Formula  Space group  Functional  V/N [Å³ per atom]  measured
BiCrO3  R3c  r2SCAN  11.9  BiCrO3 (C2/c): volume = 11.78 Å³/atom (7 K, diffraction)
orthorhombic ZnSb  Pbca  r2SCAN+rVV10  24.1  volume = 24.41 Å³/atom (diffraction)
SmCrSe3  Pnma  r2SCAN  21.6  -
Li3BiBrCl5  P1  PBEsol  22.0  -